1. SrMoNO2 (P4/mmm, #123): PBEsol+DMFT largest lasting moment of a d shell in the paramagnet 0.147 μB, largest instantaneous moment of a d shell 1.651 μB, mass enhancement of the quasiparticles 1.182
2. C26H18N4Ni (Cmc2_1, #36), at a pressure of 3 GPa: LDA volume 7.6 Å³ per atom [experiment: C26H18N4Ni (Cmc21) at ambient pressure: volume = 9.38 Å³/atom (150 K, diffraction)]
3. cubic pyrochlore lead pyrotantalate: MACE-MPA-0 (machine-learned potential) shear modulus (Hill average) 77.99 GPa, Young's modulus (Hill average) 202.9 GPa, elastic constant C11 255.4 GPa, elastic constant C12 126.9 GPa, elastic constant C44 88.75 GPa, Poisson's ratio (Hill average) 0.301
4. Mg2Co2Ga (Immm, #71): PET-OMat-S (machine-learned potential) energy of formation -0.08 eV per atom
5. ordered Li2Si0.5Ge0.5S3 (Cm, #8), +3% (001) biaxial strain, out-of-plane dimension fixed: r2SCAN energy relative to the unstrained cell 9.127 meV/atom, mean in-plane stress, positive in tension 2.459 GPa
6. Mg3ScTe4 (Cmmm): PET-OMat-S (machine-learned potential) energy of formation -0.87 eV per atom
7. ScAuGa (Imm2, #44): PBEsol density of states within about 0.2 eV of the Fermi level 0.441 states/eV per atom, energy relative to the P-6m2 structure -9.39 meV/atom
8. Nb2GaSn3 (Fdd2): PET-MAD-S 1.6 (machine-learned potential) bulk modulus 88 GPa
9. In3Ga4P3Sb4 (R3m), +1.5% uniaxial strain along [0001]: r2SCAN volume 27.8 Å³ per atom
10. TiIr2 (Cmmm, #65): HSE06 bulk modulus 301 GPa
11. CaAsO3 (R-3, #148): PBEsol+D3(BJ) computed smallest direct gap 2.050 eV
12. C18H10Cl2O2S2 (P-1, #2): r2SCAN computed smallest direct gap 1.465 eV [experiment: optical gap = 2.08 eV (295 K, optical spectroscopy)]
13. Pt2Mo-type VNi2, shear strain of +1.5% between the [010] and [100] directions: WC density of states within about 0.2 eV of the Fermi level 0.853 states/eV per atom, mean Fermi velocity 3.485 10⁵ m/s, energy relative to the unstrained cell 1.179 meV/atom, shear stress 2.260 GPa
14. PbCdF4 (P4/mmm, #123), at a pressure of 5 GPa: r2SCAN mean electron mass 0.47 electron masses
15. Ti4CrCu3 (P4/mmm, #123): PBEsol volume 13.9 Å³ per atom
16. CrMn2AlB4 (Pmmm, #47): HSE06 volume 8.1 Å³ per atom
17. NbCr3Al2C2 (P3m1, #156): MS-PBEl computed band gap 0.00 eV
18. CaCoPtSi2 (I-4m2): PBEsol density of states within about 0.2 eV of the Fermi level 0.533 states/eV per atom, spin polarisation near the Fermi level 15.09 %, shear modulus (Hill average) 63.26 GPa, Young's modulus (Hill average) 161.4 GPa, elastic constant C11 181.2 GPa, elastic constant C12 50.59 GPa
19. Pb5SnS3Te3 (P3m1, #156), +2.4% axial strain in the [0001] direction: GLLB-SC hole mass (harmonic mean over directions) 0.376 m_e
20. MoZr2TiN2 (Amm2, #38): mBEEF energy of formation -1.09 eV per atom
21. In4BiS3 (I4/mmm, #139): r2SCAN density of states within about 0.2 eV of the Fermi level 0.351 states/eV per atom
22. CaCrF6 (R-3m, #166): LDA+SOC density of states within about 0.2 eV of the Fermi level 0.833 states/eV per atom, largest spin moment on one atom 1.875 μB, largest orbital moment on one atom, in size 0.144 μB
23. Ti4CoCu8Al3 (P4/mmm, #123), at a pressure of 8 GPa: PBEsol+DMFT largest lasting moment of a d shell in the paramagnet 0.738 μB, largest instantaneous moment of a d shell 1.692 μB, mass enhancement of the quasiparticles 1.536
24. NbGeO4 (Cmmm, #65): PBEsol+DMFT largest lasting moment of a d shell in the paramagnet 0.177 μB, largest instantaneous moment of a d shell 1.437 μB, mass enhancement of the quasiparticles 1.177